With r²SCAN, we obtain for rhombohedral Co4P4S3Se in R3, rhombohedral a direction-averaged optical dielectric constant of 17.59 and a polarization-averaged long-wavelength refractive index of 4.194.
With r²SCAN, we obtain for triclinic CdMgSe3Zn in P1, triclinic a direction-averaged optical dielectric constant of 5.571 and a polarization-averaged long-wavelength refractive index of 2.360.
With r2SCAN+D4, we obtain for rhombohedral Al5As4In2P3 in R3m, rhombohedral a direction-averaged optical dielectric constant of 8.496 and a polarization-averaged long-wavelength refractive index of 2.915.
With GGA-PBEsol, we obtain for A-type Y2O3 in P-3m1 a direction-averaged optical dielectric constant of 4.501, a polarization-averaged long-wavelength refractive index of 2.122 and a birefringence (ne − no) of -0.043. When Y2O3 (Ia-3) is measured, the electronic permittivity is 3.64 and the refractive index is 1.92 (average index).
Calculations on cubic CdCs2I6Sn in Fm-3m, cubic with GGA-PBEsol yield a direction-averaged optical dielectric constant of 6.717, a polarization-averaged long-wavelength refractive index of 2.592 and a birefringence (ne − no) of 0.000.
With r²SCAN, we obtain for monoclinic AgSe2Y in C2/m, monoclinic a direction-averaged optical dielectric constant of 6.955 and a polarization-averaged long-wavelength refractive index of 2.637.
With r²SCAN, we obtain for rhombohedral Cs2O8PbSe2 in R-3m, rhombohedral a direction-averaged optical dielectric constant of 3.114, a polarization-averaged long-wavelength refractive index of 1.765 and a birefringence (ne − no) of -0.073.
With GGA-PBEsol, we obtain for NaAu2AlF6 in R-3 (remark: doubtful) a direction-averaged optical dielectric constant of 3.476 and a polarization-averaged long-wavelength refractive index of 1.864.
With LDA, we obtain for zincblende aluminium phosphide in F-43m, cubic a direction-averaged optical dielectric constant of 8.414, a polarization-averaged long-wavelength refractive index of 2.901 and a birefringence (ne − no) of 0.000. Measurements on it find an electronic permittivity of 7.54 and a refractive index of 3 (zincblende, at 500 nm).
Calculations on rhombohedral Bi2NaO6Sc in R3, rhombohedral with r2SCAN+D3(BJ) (remark: doubtful) yield a direction-averaged optical dielectric constant of 5.836 and a polarization-averaged long-wavelength refractive index of 2.416.
Calculations on Y2Ge2O7 in C2/m with r²SCAN yield a direction-averaged optical dielectric constant of 3.272 and a polarization-averaged long-wavelength refractive index of 1.809. When Y2Ge2O7 (P41212) is measured, the refractive index is 1.84.
With GGA-PBEsol, we obtain for monoclinic Pb2S3Se in Pm, monoclinic (remark: doubtful) a direction-averaged optical dielectric constant of 11.70 and a polarization-averaged long-wavelength refractive index of 3.420.
With r²SCAN, we obtain for orthorhombic Cs2GaH4In in Amm2, orthorhombic (remark: doubtful: two programs disagree under PBEsol) a direction-averaged optical dielectric constant of 5.576 and a polarization-averaged long-wavelength refractive index of 2.361.
With GGA-PBEsol, we obtain for monoclinic CdSe2TeZn2 in Cm, monoclinic (remark: doubtful) a direction-averaged optical dielectric constant of 8.248 and a polarization-averaged long-wavelength refractive index of 2.872.
With GGA-PBEsol, we obtain for Ag2CdSiS4 in I-42m (remark: doubtful) a direction-averaged optical dielectric constant of 6.997, a directionally averaged lattice thermal conductivity κL at 300 K of 0.801 W/(m K), a 300 K lattice thermal conductivity (LTC) transverse to the c axis of 0.829 W/(m K), an isotropic average of the lattice thermal conductivity tensor at 300 K in the absence of isotopic disorder of 0.803 W/(m K) and a polarization-averaged long-wavelength refractive index of 2.645.
Calculations on monoclinic HfO8P2Sr in C2/m, monoclinic with SOGGA yield a direction-averaged optical dielectric constant of 3.014 and a polarization-averaged long-wavelength refractive index of 1.736.
Calculations on triclinic La2LiS8Y3 in P1, triclinic with r²SCAN yield a direction-averaged optical dielectric constant of 6.966 and a polarization-averaged long-wavelength refractive index of 2.639.
With HLE16, we obtain for monoclinic lithium platinate (Li2PtO3) in C2/m, monoclinic (+2.25% uniaxial strain along [100]) a direction-averaged optical dielectric constant of 5.285 and a polarization-averaged long-wavelength refractive index of 2.299.
Calculations on Al3GaC2O2 in Fmm2 with AM05 (remark: doubtful) yield a direction-averaged optical dielectric constant of 5.755 and a polarization-averaged long-wavelength refractive index of 2.399.
Calculations on monoclinic Au2Cs3KP2 in Pm, monoclinic (on the lattice of Cs3KAg2P2) with SOGGA11 (remark: doubtful) yield a direction-averaged optical dielectric constant of 6.644 and a polarization-averaged long-wavelength refractive index of 2.578.
Calculations on ZrRuTe in F-43m with LDA (remark: doubtful) yield a direction-averaged optical dielectric constant of 17.01 and a polarization-averaged long-wavelength refractive index of 4.125.
With AK13, we obtain for hexagonal KO2Tl in P63/mmc, hexagonal a direction-averaged optical dielectric constant of 4.218 and a polarization-averaged long-wavelength refractive index of 2.054.
With r²SCAN, we obtain for rhombohedral magnesium nitride (Mg3N2) in R-3c, rhombohedral a direction-averaged optical dielectric constant of 5.402 and a polarization-averaged long-wavelength refractive index of 2.324. Experiment gives Mg3N2 (Ia-3) a refractive index of 2.3 (film, at 886 nm, spectroscopic ellipsometry).
With r²SCAN, we obtain for orthorhombic scandium oxysulfide (Sc2O2S) in Immm, orthorhombic a direction-averaged optical dielectric constant of 4.941 and a polarization-averaged long-wavelength refractive index of 2.223.
Calculations on rhombohedral cesium hexafluoroiodate(V) (CsIF6) in R-3, rhombohedral with PBEsol+D3(BJ) yield a direction-averaged optical dielectric constant of 2.402, a polarization-averaged long-wavelength refractive index of 1.550 and a birefringence (ne − no) of 0.023.
With r²SCAN, we obtain for Zn3CdIn2P2N8 in P1 a direction-averaged optical dielectric constant of 5.568 and a polarization-averaged long-wavelength refractive index of 2.360.
With GGA-PBEsol, we obtain for tetragonal AsCa4ClS2 in I4/mmm, tetragonal (remark: doubtful) a direction-averaged optical dielectric constant of 6.077, a directionally averaged lattice thermal conductivity κL at 300 K of 9.031 W/(m K), a 300 K lattice thermal conductivity (LTC) transverse to the c axis of 10.57 W/(m K), a lattice thermal conductivity in the c direction at 300 K of 5.963 W/(m K), an isotropic average of the lattice thermal conductivity tensor at 300 K in the absence of isotopic disorder of 9.232 W/(m K) and a polarization-averaged long-wavelength refractive index of 2.465.
With GGA-PBEsol, we obtain for KPt2Se3 in R-3m (on the lattice of RbPt2Se3) (remark: doubtful) a direction-averaged optical dielectric constant of 9.756 and a polarization-averaged long-wavelength refractive index of 3.123.
Calculations on rhombohedral BCd2Cl2O3Rb in R32, rhombohedral with r2SCAN+D3(BJ) yield a direction-averaged optical dielectric constant of 2.422, a polarization-averaged long-wavelength refractive index of 1.556 and a birefringence (ne − no) of -0.004.
With AM05, we obtain for inverse spinel magnesium orthostannate in Imma, orthorhombic a direction-averaged optical dielectric constant of 3.407 and a polarization-averaged long-wavelength refractive index of 1.846.
Calculations on cubic copper(I) tetracyanoborate (CuBC4N4) in P-43m, cubic (-3% uniaxial strain along [001]) with EV93 yield a direction-averaged optical dielectric constant of 3.181, a polarization-averaged long-wavelength refractive index of 1.784 and a birefringence (ne − no) of -0.034.
Calculations on monoclinic AIS (AgInS2) in C2/m, monoclinic with r2SCAN+D3(BJ)-ATM yield a direction-averaged optical dielectric constant of 6.265 and a polarization-averaged long-wavelength refractive index of 2.503. When AgInS2 (chalcopyrite, I-42d) is measured, the refractive index is 2.5.